DFT results

PbSrZrSnO$_6$ (space group P4/mmm), at 2.5 GPa by DFT (PBEsol) => calculated band gap 2.16 eV
ordered Ge$_{0.5}$Si$_{0.5}$C (space group P$\bar{6}$m2) by GW (G0W0 from PBE) => calculated band gap 2.07 eV
Ge$_2$CN$_4$ (space group Aea2), on the lattice of Si2CN4 by DFT (PBEsol) (remark: doubtful) => calculated band gap 3.57 eV
Hf$_2$Pt$_3$Se$_{10}$ (hafnium platinum selenide) (space group P$\bar{3}$m1), on the lattice of Ti2Pt3Se10 by LDA (VWN) => calculated band gap 0.00 eV
KYSn$_2$O$_6$ (potassium yttrium tin oxide) (space group Amm2) by HSEsol => calculated band gap 3.06 eV
KCaWNbO6 (space group F-43m, #216), P = 2.5 GPa by LAK => calculated band gap 0.00 eV
In2PI (space group P-6m2) by HSE06@PBE => calculated band gap 0.82 eV
TiVO$_4$ (titanium vanadium oxide) (space group P2$_1$/c), +1% biaxial strain in the (001) plane by DFT (r2SCAN) => calculated band gap 0.00 eV
Al$_3$Ta$_3$N$_8$ (aluminum tantalum nitride) (space group P$\bar{6}$) by HSE06@PBE => calculated band gap 2.07 eV
CdSeO$_3$ (space group Pnma), +3.38% shear strain between [010] and [100] by DFT (PBEsol) => calculated band gap 3.17 eV
InAlS3 (space group Cm), -1% uniaxial strain along [010] by GW (G0W0 from PBE) => calculated band gap 1.88 eV
In2Ga2P3As (space group R3m) by hybrid DFT (HSE06) => calculated band gap 1.06 eV
ordered Hf$_{0.75}$Zr$_{0.25}$O$_2$ (space group Pmm2) by HSE06@PBE => calculated band gap 6.38 eV
InGa$_2$PAs$_2$ (space group P3m1) by DFT (r2SCAN) => calculated band gap 0.44 eV
SnPbTe$_2$ (tin lead telluride) (space group R$\bar{3}$m) by HSE03 => calculated band gap 0.49 eV
PbSnO$_2$ (lead tin oxide), two-dimensional structure, +0.75% uniaxial strain along a shortest lattice vector by DFT (r2SCAN) => calculated band gap 2.94 eV
CaSnZr$_2$O$_6$ (calcium tin zirconium oxide) (space group Pmm2), on the lattice of SrSnZr2O6 by HSE06@PBE => calculated band gap 4.04 eV
zinc-blende ZnO, +3.6% shear strain between [001] and [110] by PBE+D4+U => calculated band gap 1.34 eV [lab value: unstrained ZnO (zinc blende, F-43m): band gap 3.27 eV]
K$_2$AgSbI$_6$ (space group Fm$\bar{3}$m) by HSE06@PBE => calculated band gap 0.90 eV
TiSi$_2$O$_6$ (space group C222), +3% biaxial strain in the (001) plane by DFT-LDA => calculated band gap 4.15 eV
MgZn$_2$O$_3$ (magnesium zinc oxide) (space group Imm2) by WC => calculated band gap 1.34 eV [lab value: MgZn2O3 (alloy, P63mc): band gap 3.99 eV (film, optical transmission)]
Na$_2$Hf$_3$Cl$_8$ (sodium hafnium chloride) (space group R3m) by rev-vdW-DF2 => calculated band gap 0.30 eV
ZrMo$_5$N$_6$ (zirconium molybdenum nitride) (space group C2/m), +1.6% biaxial strain in the (001) plane by DFT-LDA => calculated band gap 0.00 eV
MgZnO2 (space group Cm), Cm order by DFT (PBE) => calculated band gap 1.88 eV [lab value: MgZnO2 (alloy, P63mc): band gap 4.5 eV (film)]